Simulation summary

| Compound | Space group | Case | Method | Remark | Volume [Å³ per atom] | observed |
|---|---|---|---|---|---|---|
| W₂RuB₂ | P4/mbm | - | SevenNet-0 (machine-learned potential) | - | 11.3 | - |
| Ge₃Bi₄ | P4̄3m | pressurized to 2 GPa | r2SCAN | - | 31.3 | - |
| In₃Sn | P6₃/mmc | - | MACE-MPA-0 (machine-learned potential) | - | 27.5 | - |
| TlLi2BiCl6 | R-3 | - | r2SCAN | - | 29.0 | - |
| La₄PtO₈ | Cmmm | pressurized to 6 GPa | PET-OMat-S (machine-learned potential) | - | 14.0 | - |
| C20H28O4 | P-1 | - | rVV10 | doubtful: the cell isn't fully relaxed | 8.1 | - |
| In6Al2Sb3As5 | R3m | - | PET-MAD-S 1.6 (machine-learned potential) | - | 29.4 | - |
| C₄H₁₀N₂O₄ | Pccn | -2% biaxial strain parallel to (010) | r2SCAN+D3(BJ)-ATM | - | 8.2 | unstrained C4H10N2O4 (Pccn): volume = 8.60 Å³/atom (293 K, diffraction) |
| Sr₂RuS₄ | I4/mmm | - | OFR2 | - | 22.3 | - |
| Pb₃CdSSe₃ | Imm2 | [100] axis strained uniaxially by +1% | rVV10 | - | 28.3 | - |
| Ru2NiSn | P4/mmm | - | MACE-MPA-0 (machine-learned potential) | - | 14.5 | - |
| HfZrV₂N₄ | R3m | - | PET-OMat-S (machine-learned potential) | - | 10.4 | - |